r²SCAN+rVV10 gives RhLuGe2 (Immm) a magnetization M of 0.00 μB/atom.

r²SCAN with independent particles and HSE06's gap gives monoclinic Nb2SrO6 (gap: HSE06, wavelength: 589, thickness: 500) a polarization anisotropy of the absorption onset of 0.28 eV, a linear absorption coefficient at a wavelength of 589 nm of 0.00 per μm, a photovoltaic efficiency limit for an absorber thickness of 500 nm of 0.0 %, a high-frequency dielectric constant ε∞ in the independent-particle approximation of 4.55 and an Abbe number (νd) of 25.9.

r²SCAN predicts that SmPO4 (P21/c) has an incompressibility of 132 GPa. Experiment gives it a bulk modulus of 127 GPa (polycrystal).

r²SCAN gives AlPt3Fe2(131) (Cmmm) a surface energy per unit area of 1.58 J m-2.

r²SCANh predicts that HfAg16Si7S24 (P1) has a formation energy per atom of -0.54 eV atom⁻¹.

r²SCAN gives Mg in dilute solid solution in AlZr2C MAX phase a ΔH_sol(Mg on Al site) at saturation of 0.38 eV and a Mg_Al defect relaxation volume ΔV_rel of 5.1 Å3.

the study of a defect (r²SCAN, against HSE06's band edges) gives Co_Fe in FeSbSe (P21/c) a defect formation energy at mid-gap under the most favorable growth conditions of -0.19 eV.

r²SCAN predicts that interstitial H in CaCu2Ga3 (P6/mmm) has a binding energy Eb of one inserted H atom of -0.58 eV, a V(host + one H atom) − V(host) of 3.1 Å3 and a change in total magnetic moment of the cell on adding one H atom of 0.00 Bohr magnetons.

r²SCAN+rVV10 gives In3BiTe4 (I4/mmm) a cell volume per atom of 31.0 A^3/atom.

HSEsol predicts that KLiTe (P4/nmm) has a formation energy per atom of -1.21 eV atom⁻¹.

PET-MAD predicts that MoHfSi(210) (Pnma) has an E_ads(NH3, molecular) (MLIP energies and geometries) of -1.38 eV.

r²SCAN gives ThCr2Si2-type Rh2SrAs2 a magnetization M of 0.00 μB/atom.

r²SCAN+rVV10 predicts that BaGaBO3F2(11-24) (P63/m) has a surface energy per unit area of 1.08 J m-2.

r²SCAN predicts that La4Sr3O9 (Cc) has a cell volume per atom of 16.3 A^3/atom.

r²SCAN gives the (101) surface of Al2SiS (I-42d) a surface energy per unit area of 0.92 J m-2.

the study of a defect (r²SCAN, against HSE06's band edges) gives Na_i in BiLaO4 (C2/c) a defect formation energy at mid-gap under the most favorable growth conditions of 0.60 eV and a Na_i formation energy (EF at midgap, elemental Na reference) of -2.48 eV.

r²SCAN gives MoMg3N4(120) (Pmn21) a surface energy per unit area of 1.33 J m-2.

the study of a defect (r²SCAN+rVV10, against HSE06's band edges) gives P_i in wurtzite InSb a defect formation energy at mid-gap under the most favorable growth conditions of 2.35 eV and a midgap interstitial formation energy E_form relative to the elemental phase of 2.03 eV.

r²SCAN+U predicts that MnNiMgO4 (P4122) (element: O) has a surface oxygen vacancy formation energy of 2.93 eV.

HSE06+D3 gives Cu2GeTe2S (Cmc21) a calculated smallest direct band-gap energy Eg,dir of 0.83 eV, a bandgap calculated with spin–orbit coupling (SOC) of 0.62 eV, a mass per unit volume of 5.92 g/cc and a decomposition energy (negative if stable) of 54 meV atom⁻¹.

r²SCAN gives Ga3Y4Si (Pmm2) (remark: the magnetic order is undecided) a site magnetic moment (max.) of 0.12 Bohr magnetons, a Js of 0.08 T, a spin polarization ratio at the Fermi energy (absolute value) of 7 % and an energetic preference for ferromagnetism over the lowest-lying alternative ordering of 11 meV per magnetic atom.

r²SCAN+rVV10 predicts that the (105) surface of HfTa2C3 (Immm) has a work function φ of 3.36 eV.

RPBE predicts that Bi2La4Te(001) (I4/mmm) (slab: large) has a RPBE-calculated oxygen adsorption energy ΔE_O* of -1.175 eV, a ΔE_OOH* (RPBE) of 2.19 eV and a RPBE ΔΔE_ads (O − OOH) of -3.36 eV.

r²SCAN gives Mg2AgGa3 (Pmm2) a calculated VBM–CBM gap of 0.00 eV.

RPBE predicts that Pd2NdGe(101) (Pnma) (remark: on (101), with the saddle 0.37 eV below the gas) has a DFT-RPBE H2S dissociation barrier starting from the gas-phase molecule of 0.00 eV.

r²SCAN+rVV10 predicts that ZnHf3C2 (P63/mmc) has a magnetization M of 0.00 μB/atom.

r²SCAN+U predicts that 2H-NiBaO3(10-10) (P63/mmc) (nonmagnetic calculation) has an ionization potential of 4.20 eV.

r²SCAN+rVV10 predicts that WC-type ZrS (P-6m2) has a shear modulus G of 95 GPa and a Young's modulus E of 235 GPa.

r²SCAN predicts that C15 Ni2Hf has a formation energy per atom of -0.46 eV atom⁻¹.

r²SCAN+U predicts that rutile SnO2(110) (P42/mnm) has an ionization potential of 7.68 eV. Experimentally, SnO2 (P42/mnm) has an ionisation energy of 8.6 eV.

r²SCAN predicts that the (10-14) surface of ScTiN2 (R-3m) has an adsorption energy of H2O calculated with the r²SCAN functional of -0.68 eV.

r²SCAN gives AuNiSb4 (P21/c) a magnetization M of 0.00 μB/atom.